Calculated properties

* Hf2ZrTiS8 (P-42m), at 5 GPa: DFT (LDA) (remark: doubtful) hole mass (harmonic mean over directions) 0.728 m_e
* B2 CoGa (Pm-3m): DFT (LDA) density of states within about 0.2 eV of the Fermi level 0.618 states/eV per atom, mean Fermi velocity 2.624 10⁵ m/s
* CaBi2Pb (P4/mmm): WC density of states within about 0.2 eV of the Fermi level 0.595 states/eV per atom
* hexagonal tungsten disilicide (P6222): DFT-PBEsol shear modulus (Hill average) 158.1 GPa, Young's modulus (Hill average) 387.4 GPa, elastic constant C11 453.5 GPa, elastic constant C12 86.56 GPa, elastic constant C13 148.6 GPa, elastic constant C33 440.6 GPa [experimental value: WSi2 (I4/mmm): shear modulus 204 GPa, Young's modulus 468 GPa]
* K3Cd2Cl7 (I4/mmm): PET-OMat-S (machine-learned potential) formation energy -1.67 eV/atom
* berlinite aluminum phosphate (P3221), at 10 GPa: DFT-HSE06 calculated band gap 7.97 eV [experimental value: AlPO4 (phase not stated) at ambient pressure: optical gap 8.1 eV]
* Hg3SSe2 (I-4m2): DFT-PBE (remark: without LO-TO splitting) highest zone-center phonon 215 cm-1
* Au3Cu (Pm-3m), +2% uniaxial strain along [001], other dimensions held: EAM (force field) (remark: without LO-TO splitting) highest zone-center phonon 148 cm-1
* zinc blende gallium nitride: PBE0 calculated band gap 3.33 eV [experimental value: band gap 3.28 eV]
* Ni4PtGe3 (Pm): PET-OMat-S (machine-learned potential) shear modulus (Hill average) 23.01 GPa, Young's modulus (Hill average) 65.41 GPa
* AuBiS2 (P3m1): DFT-PBEsol density 7.495 g/cm³, mean distance to the nearest neighbour 2.574 Å, mean distance from the S site to its first shell of neighbours 2.613 Å
* RbO4Cl (F-43m): DFT-PBE static dielectric constant 6.7
* Al2Cu (P4/mmm): SevenNet-l3i5 (machine-learned potential) volume 16.3 Å³/atom [experimental value: Al2Cu (I4/mcm): volume 14.96 Å³/atom (diffraction)]
* Li2BaSrF6 (P4/mmm): DFT-PBEsol volume 11.8 Å³/atom
* MnTe (P63/mmc), at 16 GPa: WC (remark: doubtful) calculated band gap 0.00 eV [experimental value: MnTe (NiAs type, P63/mmc) at ambient pressure: band gap 1.27 eV]
* FeCl2 (ferrous chloride) (C2/m), +3% biaxial strain in the (001) plane: DFT-PBEsol (remark: not the ground state; doubtful) density of states within about 0.4 eV of the Fermi level 1.021 states/eV per atom